Simulation summary

Calculations on scheelite SrWO4 (I41/a) with revPBE yield a formation energy of -2.56 eV/atom. In the lab, it shows a formation enthalpy of -1639 kJ/mol (298 K, Barin's thermochemical tables).

Calculations on Sn$_{2}$Ta$_{2}$O$_{7}$ (Fd$\bar{3}$m) with BLYP yield a formation energy of -2.33 eV/atom.